## CoCu₄ in No. 2
EAM (force field) results
V/N: 12 A^3/atom

## wurtzite MgO
vdW-DF results
V/N: 13 A^3/atom
lab value: MgO (Fm-3m): volume 9.35 Å³/atom (300 K, diffraction)

## Nb₃W₃C₅ in No. 8, +0.8% biaxial strain in the (001) plane
SevenNet-l3i5 (machine-learned potential) results
V/N: 12 A^3/atom

## LiCuMn₂O₄ in No. 2, -2.4% biaxial strain in the (001) plane
DFT (PBE) results
V/N: 12 A^3/atom

## HfZrMo₂N₄ in No. 187, -2% biaxial strain in the (0001) plane
PET-OMat-S (machine-learned potential) results
V/N: 11 A^3/atom

## cubic CaZrO₃ in No. 221
PET-OMAD-S (machine-learned potential) results
V/N: 14 A^3/atom
lab value: volume 12.99 Å³/atom (diffraction)

## SrTiO₃ in No. 194
revTPSS results
V/N: 13 A^3/atom
lab value: SrTiO3 (Pm-3m): volume 11.85 Å³/atom (diffraction)

## ordered Ge₀.₇₅Si₀.₂₅ in No. 186
PET-MAD-S 1.6 (machine-learned potential) results
V/N: 22 A^3/atom

## LiAg₃Cl₄ in No. 12
PET-MAD-S 1.6 (machine-learned potential) results
V/N: 20 A^3/atom

## ordered CdS₀.₅Se₀.₅ in No. 160
Stillinger-Weber (force field) results
V/N: 26 A^3/atom

## Cs₂Au₂I₃Cl₃ in No. 42
DFT (PBE) results
V/N: 40 A^3/atom

## MgB₂Br₈ in No. 164
PET-OMat-S+D3(BJ) (machine-learned potential) results
V/N: 30 A^3/atom